First-principles data

Calculations on CuGaTi2O6 [R3] with GGA-PBE yield a calculated width of the largest electronic gap close to EF of 0.978 eV and a calculated E_LUMO − E_HOMO of 0.978 eV.
With HSEsol, we obtain for ordered Mg0.25Zn0.75O [R-3m] a calculated width of the largest electronic gap close to EF of 3.092 eV and a calculated E_LUMO − E_HOMO of 3.092 eV. When Mg0.25Zn0.75O (alloy, wurtzite, P63mc) is measured, the band gap is 3.8 eV (film, 300 K, optical absorption).